Q: What does PBEsol give for Cu₆Ni₆Ag₂Co [Fmm2, No. 42] (at a pressure of 4 GPa)?
A: The atomic volume is 11.4 Å³/atom.

Task: estimate the LDA result for CuFe₃N [Pm3̄m, No. 221].
Answer: atomic volume 9.6 Å³/atom

Q: What does r2SCAN give for Cu₆Se [R3̄m, No. 166]?
A: The atomic volume is 13.1 Å³/atom.

Q: What does HSE06+D3 give for C4H12Br4FeAs [F-43m] (at 2 GPa)?
A: The atomic volume is 13.4 Å³/atom.

Q: What does PET-OMat-S (machine-learned potential) give for PdBaS₃ [P6₃/mmc, No. 194]?
A: The atomic volume is 23.8 Å³/atom.

Q: What does MACE-MPA-0 (machine-learned potential) give for Ni₉FeHf₂ [P4/mmm, No. 123]?
A: The atomic volume is 12.4 Å³/atom.

Q: What does PET-OMat-S (machine-learned potential) give for ScH3 [R-3c] (at 10 GPa)?
A: The atomic volume is 8.5 Å³/atom.

Q: What does TM give for In₂La₆N [Fm3̄m, No. 225]?
A: The atomic volume is 29.3 Å³/atom.

Task: estimate the MACE-MPA-0+D3(BJ) (machine-learned potential) result for In₃MnSr [Pm3̄m, No. 221].
Answer: atomic volume 26.2 Å³/atom

Task: estimate the r2SCAN+SOC result for RuIr₅Ta₂Ge₄ [I4/mmm, No. 139].
Answer: atomic volume 14.6 Å³/atom

Q: What does PBEsol+U give for Mg6TiSe8 [Fm-3m]?
A: The atomic volume is 21.3 Å³/atom.

Q: What does HSE06 give for CdBH5 [C2/c] (-1% biaxial strain in the (001) plane)?
A: The atomic volume is 10.3 Å³/atom.

Task: estimate the r2SCAN+D3(BJ) result for Ar (argon) [R3̄m, No. 166] (remark: doubtful: two programs disagree under rVV10).
Answer: atomic volume 37.1 Å³/atom

Q: What does r2SCAN give for Y₆As₂SbBi₃ [C2/m, No. 12] (at a pressure of 2 GPa)?
A: The atomic volume is 28.1 Å³/atom.

Q: What does HSEsol give for Cu₂Ni₃Pt [P3̄m1, No. 164]?
A: The atomic volume is 12.1 Å³/atom.

Task: estimate the r2SCAN result for V₂MnBaK₂O₈ [P3̄m1, No. 164] (-2% equibiaxial strain in (112̄0)).
Answer: atomic volume 14.4 Å³/atom
Experiment gives unstrained V2MnBaK2O8 (P-3m1) a volume of 15.02 Å³/atom (293 K, diffraction).